Simulation summary

Li2Ti7Nb6O30 (P3) (-4.5% uniaxial strain along [1-100], other dimensions held) was studied in PET-OMat-S+D3(BJ) (machine-learned potential), where its energy relative to the unstrained cell equals 13.57 meV/atom and its uniaxial stress, positive in tension equals -8.275 GPa.

TaMoRu₂Ni₂Si₆ (#8) (uniaxial ε_[001] = +3%, ε⊥ = 0) was studied in BEEF-vdW, where its calculated band gap equals 0.00 eV.

Y₃Ni₂ZnAl₃ (#189) was studied in r²SCAN, where its volume equals 18.7 Å³ per atom.

Within r²SCAN+D3(BJ)-ATM, Ti3Al (P63/mmc) is found to have a volume of 16.3 Å³ per atom. In experiments on it, the volume is 16.72 Å³/atom (300 K, diffraction).

FePd₃B₄ (#25) (up-up-down spin configuration) was studied in PBEsol (remark: doubtful), where its energy relative to the parallel start equals -2.150 meV per Fe atom.

PbSb₃ (#166) was studied in MS2, where its formation energy equals 0.03 eV per atom.

Within LDA, ZnRhF₆ (#147) is found to have a net magnetic moment of 0.12 μB per atom.

Within r²SCAN, Sc₂Pd₄ZnIn (#12) (R3̄m atomic arrangement) is found to have a volume of 16.7 Å³ per atom.